Calculated properties

We ran HSE06 on the (110) surface of Hf4CuZn3 (space group P4/mmm) (9.1 Å film) and found that its theoretical band gap is 0.00 eV.
We ran PBEsol on Al$_2$Bi$_2$HfPt$_4$Zr$_3$ (space group C2, monoclinic) and found that its theoretical band gap is 0.93 eV.
We ran r2SCAN on GeSe$_3$Sn$_2$Te (space group Cm, monoclinic) and found that its theoretical band gap is 0.00 eV.
When the Al$_3$GaLa(100) surface (space group I4mm, tetragonal) (slab thickness = 8.5 Å) is calculated with HSE06, the theoretical band gap is 0.00 eV.
When O$_2$PdRb$_2$ (space group Immm, orthorhombic) is calculated with HSE12s, the theoretical band gap is 3.52 eV.
When a (110) thin film of InPtZnZr (thickness of about 9 Å, with substitution of the outermost In by Al) is calculated with HSE06 (remark: doubtful: the gap is so narrow that the bands may be crossed or inverted), the theoretical band gap is 0.11 eV.
When the (100) surface of BaMgAsF (space group P4/nmm) (10.9 Å film) is calculated with N12-SX, the theoretical band gap is 1.91 eV.
When the Au$_2$Rb$_2$SeTe(010) surface (space group Amm2, orthorhombic) (slab thickness = 14.0 Å) is calculated with HSE06 (remark: doubtful: the cells may differ in a second way, such as a distortion that only some of them made, so their differences needn't come from the stated change), the theoretical band gap is 2.57 eV.
We ran HISS+SOC on a sheet of PtTe2 (space group P63mc) (3 layers) and found that its theoretical band gap is 0.00 eV. In experiments on PtTe2 (layered 1T, P-3m1), the band gap is 0.5 eV (monolayer, scanning tunneling spectroscopy).
When Zr3VIn2C2 (space group P3m1) is calculated with HSE06, the theoretical band gap is 0.00 eV.
When 4H-lead(II) iodide (space group P6$_3$mc, hexagonal) is calculated with HSE06@PBE, the theoretical band gap is 2.89 eV. As measured, PbI2 (P63mc) has a band gap of 2.46 eV (nanostructure, 6 nm, band-edge photoluminescence peak wavelength).
When the CSi$_2$Sn(100) surface (space group Fmm2, orthorhombic) (slab thickness = 16.5 Å) is calculated with HISS, the theoretical band gap is 1.42 eV.
When a (100) thin film of Ir$_2$Si$_2$Sr (about 8 Å thick, orientation given in the ordered crystal's axes, with cobalt in place of the outermost iridium) is calculated with HSE06, the theoretical band gap is 0.00 eV.
We ran r2SCAN on the zinc metasilicate(11-20) surface (space group R3m, rhombohedral) (slab thickness = 7.8 Å) and found that its theoretical band gap is 3.42 eV.
When the (11-20) surface of YGaN2 (space group P3m1) (3.5 Å film) is calculated with rVV10, the theoretical band gap is 1.49 eV.
When the Co$_4$Ni$_3$(0001) surface (space group P6$_3$/m, hexagonal) (slab thickness = 9.9 Å) is calculated with r2SCAN, the theoretical band gap is 0.00 eV.